chalcopyrite BeSiAs2 | hybrid DFT (HSE06) | calculated E_gap 1.66 eV
BiGe4Te5 in #71 | G₀W₀@r²SCAN | band narrowing at E_F from r2SCAN to G0W0 -4 % | occupied bandwidth from G₀W₀ on top of r²SCAN 9.41 eV | Fermi-level renormalisation factor Z from single-shot GW on r²SCAN 0.742
HfB2O5 in P21/c | hybrid DFT (HSE06) | calculated E_gap 6.27 eV
BiSc2Se in #187 | r²SCAN+rVV10, for the best-conducting or the mean polarisation (remark: above a zero of ε1 at 0.86 eV that is too damped to count) | lowest plasmon energy (best-conducting or mean polarization) 16.63 eV
Ga4GeAs2Te in I-42m | strained cells' stresses (r²SCAN+rVV10) | AMSET input longitudinal modulus 118 GPa
TiAsTe(010) in #71 | r²SCAN+rVV10 | E_vac − E_F 5.00 eV
AlHg2AgS4 in #121 | hybrid DFT (HSE06) | calculated E_g (direct) 1.61 eV
BiNiO5As in #2 | r²SCAN+U (remark: without LO-TO splitting) | highest optical phonon frequency at Γ 841 cm^-1
RhCa2BaO5 in #71 | DFT (r2SCAN) | magnetic moment 0.00 Bohr magnetons per atom
CdLi2GeTe4 in #121 | hybrid DFT (HSE06) | κ_ph(300 K) along a from HSE06 Boltzmann transport calculations 4.32 W m⁻¹ K⁻¹ | κ_lat along the b axis at 300 K from the phonon Boltzmann equation in HSE06 4.32 W m⁻¹ K⁻¹ | c-axis lattice thermal conductivity at 300 K from the Boltzmann transport equation with HSE06 2.51 W m⁻¹ K⁻¹ | thermal-conductivity-weighted median phonon mean free path at 300 K from HSE06 BTE calculations 69.0 nm | isotopically pure mean κ_L at 300 K (HSE06, BTE) 3.80 W m⁻¹ K⁻¹ | four-phonon scattering rate normalized to the total rate for heat-carrying phonons at 300 K (BTE at the HSE06 level) 18.4 %
WMg3N4 in #31 | DFT (r2SCAN) | κ_L along the highest-κ direction at 300 K (r2SCAN, BTE) 41.79 W m⁻¹ K⁻¹
ZrGeSb in #129 | r²SCAN+D4, from the Fermi surface | mean plasma frequency 4.48 eV
CdCu2GeS4 in #121 | hybrid DFT (HSE06) | calculated E_gap 1.66 eV; vs measured: CdCu2GeS4 (orthorhombic wurtzite-like, Pmn21): band gap = 2.05 eV (quoted from earlier experiment)
Mg3SrGeN4 in #8 | DFT (r2SCAN) | crystal density 4.07 g cm⁻³ | energy relative to the most stable decomposition products 65 meV per atom | cohesive energy (E_coh) 4.16 eV/atom
Sn4As3(10-14) in #166 | r²SCAN+rVV10 | specific surface energy 0.58 J m-2
Cd2SiS4 in I-42m | hybrid DFT (HSE06) | magnetic moment 0.00 Bohr magnetons per atom
V4SrO10 in #2 | HSE06, on the structure from r²SCAN+U | optical dielectric constant 4.50
Pd2Y3 in #148 | G₀W₀@r²SCAN | hot-electron lifetime at 2 eV (G0W0) 2.8 fs | electron inelastic mean free path λ at 2 eV in the G0W0 approximation 0.6 nm | electron inelastic mean free path λ at 5 eV in the G0W0 approximation 0.2 nm | inelastic lifetime τ of 2 eV holes in the G0W0 approximation 3.3 fs | G0W0 hole inelastic mean free path at 2 eV 1.0 nm
Hf2ScN3 in #12 | DFT (r2SCAN) | enthalpy of formation -2.07 eV/atom
half-Heusler SnNiTi | DFT (r2SCAN) | volume per atom 17.2 Å³ per atom; vs measured: volume = 17.44 Å³/atom (diffraction)
RuLaCa2O6 in #7, temperature: 300 | Boltzmann equation in PET-OMat, on a structure that the potential relaxed and DFT didn't (remark: without scattering by spins) | mean phonon thermal conductivity κ_ph at 300 K from the Peierls-Boltzmann equation with a learned interatomic potential 1.66 W m⁻¹ K⁻¹ | largest eigenvalue of the κ_l tensor at 300 K (MLIP + BTE) 1.77 W m⁻¹ K⁻¹ | lattice thermal conductivity along the least conductive direction at 300 K (BTE, machine-learned potential) 1.56 W m⁻¹ K⁻¹ | lattice thermal conductivity anisotropy ratio κ_max/κ_min at 300 K (BTE, machine-learned potential) 1.14 | Tr(κ_L)/3 of the isotope-pure crystal at 300 K from the phonon Boltzmann equation with an ML interatomic potential 1.66 W m⁻¹ K⁻¹ | κ_L along a at 300 K (MLIP, BTE) 1.59 W m⁻¹ K⁻¹
CaFeO2 in P-421m | DFT (r2SCAN) | thermal-conductivity-weighted median phonon mean free path at 300 K from r2SCAN BTE calculations 19.0 nm | relative weight of four-phonon processes in the scattering of heat-conducting phonons at 300 K (r2SCAN Boltzmann transport) 8.0 %
CdRh2O4 in Fd-3m | hybrid DFT (HSE06) | calculated E_g (direct) 2.75 eV
Zn5Se4S in #82 | DFT (r2SCAN) | crystal density 5.08 g cm⁻³ | energy relative to the most stable decomposition products 4 meV per atom | cohesive energy (E_coh) 2.92 eV/atom
Heusler GaMnRu2 in #225 | DFT (r2SCAN) | TDDFT absorption depth at 30.4 nm 17.7 nm | TDDFT absorption depth at 58.4 nm 7.0 nm | reflectance at a wavelength of 30.4 nm from time-dependent density functional theory 0.85 % | reflectance at a wavelength of 58.4 nm from time-dependent density functional theory 15.3 %
Ir2CaBa3O9 in #164 | r²SCAN, with independent particles | thin-film extinction coefficient (k) at λ = 193 nm 0.95 | film refractive index at 193 nm 2.86
Mn2Ra2Sb2O in #194 | r²SCAN+rVV10 | volume per atom 28.7 Å³ per atom
SiTeS in #2 | hybrid DFT (HSE06) | calculated E_g (direct) 2.49 eV
Al4Sc4O11 in #1 | strained cells' stresses (r²SCAN) | AMSET input longitudinal modulus 370 GPa
anti-Th3P4-type La4Sb3 | r²SCAN+rVV10 | G 30 GPa | Young's modulus of elasticity 78 GPa
TmNdTe3 in #62 | r²SCAN+rVV10 | crystal density 7.35 g cm⁻³ | energy relative to the most stable decomposition products 94 meV per atom
Cd2Zr3O in #213 | r²SCAN+rVV10 | K_0 132 GPa